DFT results

We ran GLLB-SC on AlGa5P6 [Cm, no. 8] (+2.25% shear strain between [001] and [010]) (remark: doubtful: the result may have an error that comes from the set-up or the analysis) and found that its directionally averaged hole effective mass (harmonic mean) is 0.294 m_0.
When BiPd [P63/mmc, no. 194] is calculated with LDA, the cell volume per atom is 21.4 Å³/atom. Experiment gives BiPd (P63/mmc) a volume of 22.04 Å³/atom (diffraction).
When digallium trisulfide (Ga2S3) [R-3, no. 148] is calculated with PBE, the cell volume per atom is 19.4 Å³/atom. In the lab, Ga2S3 (Cc) shows a volume of 21.34 Å³/atom (294 K, diffraction).
When SrCd2As2 [P-3m1] (+2.4% biaxial strain in the (0001) plane) is calculated with PBEsol (remark: doubtful: the gap is so narrow that the bands may be crossed or inverted), the calculated band gap Eg is 0.07 eV.
We ran LDA on Al4Ba [I4/mmm, no. 139] (at 4 GPa) and found that its calculated band gap Eg is 0.00 eV.
When WMoS3Se [Cm] (-2% biaxial strain in the (100) plane) is calculated with PBE+D3(BJ), the maximum distance from W to its first-shell neighbors is 2.518 Å and the ε⊥ (normal to the (100) plane) is 0.702 %.
We ran PET-MAD-S 1.6 (machine-learned potential) on base-centered orthorhombic (BCO) titanium nickelide and found that its cell volume per atom is 13.6 Å³/atom. Experiment gives TiNi (P21/m) a volume of 13.69 Å³/atom (diffraction).
When a nanosheet of MoTaSe4 (+1% uniaxial strain in its plane, at right angles to a shortest lattice vector) is calculated with LDA (VWN), the calculated band gap Eg is 0.00 eV.
We ran GFN1-xTB (tight binding) on Co4GeSi3 [R3] (+1.5% uniaxial strain along [0001], other dimensions held) and found that its strain energy is 1.986 meV per atom and its uniaxial stress (tension positive) is 3.642 GPa.
When Ti3ScC4 [Cmmm, no. 65] is calculated with PBE, the cell volume per atom is 10.8 Å³/atom.
When Al6PAs2Sb3 [P3m1, no. 156] is calculated with LDA, the lowest zone-center optical phonon frequency (negative if imaginary) is 35.93 cm-1.
We ran r2SCAN on Hf3CN2 [P6322, no. 182] (+2.4% biaxial strain in the (0001) plane, other dimensions held) and found that its mean density of states in a window of roughly ±0.4 eV centred on EF is 0.263 states/eV per atom, its strain energy is 27.86 meV per atom and its mean in-plane stress σ∥ (positive = tensile) is 15.24 GPa.
We ran GFN1-xTB (tight binding) on rock-salt indium mononitride and found that its ΘD (elastic) is 427.6 K. Experiment gives InN (P63mc) a Debye temperature of 660 K (298 K).
When Fe2Th [Fd-3m, no. 227] (at 12 GPa) is calculated with r²SCAN+rVV10, the cell volume per atom is 15.6 Å³/atom. Measurements on Fe2Th (I4/mmm) at ambient pressure find a volume of 26.69 Å³/atom (diffraction).
We ran PBE on TiSi2O6 [C222, no. 21] (-0.8% uniaxial strain along [010]) and found that its cell volume per atom is 16.0 Å³/atom.
We ran r2SCAN on Pb5SSe4 [Immm, no. 71] (+2.4% uniaxial strain along [001]) and found that its calculated band gap Eg is 0.52 eV.